DFT results

Q: What does HSE06 give for a (001)-oriented surface of ordered K0.5Li0.5CuCl2 (space group I222) (thickness t = 12.0 Å)?
A: The theoretical smallest direct gap is 3.900 eV.

Q: What does LDA give for a (110)-oriented surface of tin monosulfide (SnS) (space group I4/m) (thickness t = 11.8 Å)?
A: The theoretical smallest direct gap is 1.365 eV.
In the lab, bulk SnS (α, orthorhombic) shows a smallest direct gap of 1.3 eV.

Task: estimate the HSE06 result for a (001) film of KMnO4 (about 11 Å thick).
Answer: theoretical smallest direct gap 3.234 eV

Q: What does HSE06 give for a (001)-oriented surface of NaSnF2Cl (space group P2_1/m) (thickness t = 7.7 Å)?
A: The theoretical smallest direct gap is 4.977 eV.

Q: What does r2SCAN give for a (010)-oriented surface of BaCaSi (space group Pnma) (thickness t = 7.5 Å)?
A: The theoretical smallest direct gap is 0.316 eV.

Task: estimate the r²SCAN+rVV10 result for the (110) surface of M-YTaO4 (space group C2/c) (9.5 Å film).
Answer: theoretical smallest direct gap 4.468 eV
As measured, bulk YTaO4 (C2/c) has a band gap of 5.0 eV (transmittance).

Q: What does HSE12 give for BaMgY2O5 (space group Immm)?
A: The theoretical smallest direct gap is 4.954 eV.

Q: What does r²SCAN+rVV10 give for the (010) surface of Pb6S2SeTe3 (space group C2/m) (19.7 Å film)?
A: The theoretical smallest direct gap is 0.653 eV.

Q: What does rVV10 give for Ca2MgPAs (space group Cmc2_1)?
A: The theoretical smallest direct gap is 1.509 eV.

Task: estimate the r2SCAN result for the (010) surface of BaPdO3 (space group C2/m) (8.4 Å film).
Answer: theoretical smallest direct gap 1.383 eV

Q: What does EV93 give for the (010) surface of GaNbO4 (space group P2/c) (16.7 Å film)?
A: The theoretical smallest direct gap is 3.125 eV.

Task: estimate the HISS+SOC result for a (100)-oriented surface of barium thioaluminate (BaAl2S4) (space group P4/nbm) (thickness t = 3.8 Å).
Answer: theoretical smallest direct gap 4.414 eV
In the lab, bulk BaAl2S4 (cubic, Pa-3) shows a band gap of 4.1 eV.

Task: estimate the HLE16 result for a sheet of Ga2Te5 (space group Cmc21) (2 layers).
Answer: theoretical smallest direct gap 1.193 eV
When Ga2Te5 (I4/m) is measured, the smallest direct gap is 1.36 eV (film, optical absorption corrected for scattering).

Q: What does LDA give for a (110)-oriented surface of BNbO4 (space group F-43m) (thickness t = 5.4 Å)?
A: The theoretical smallest direct gap is 0.464 eV.

Task: estimate the HSE12s result for Ra2TlTaO6 (space group Fm-3m).
Answer: theoretical smallest direct gap 4.235 eV

Q: What does HSEsol give for a (110)-oriented surface of zinc selenide (ZnSe) (space group P4_2/mnm) (thickness t = 12.1 Å) (remark: doubtful: the cell's symmetry or starting geometry may have kept it from a lower structure)?
A: The theoretical smallest direct gap is 0.684 eV.
In the lab, bulk ZnSe (F-43m) shows a band gap of 2.71 eV (direct).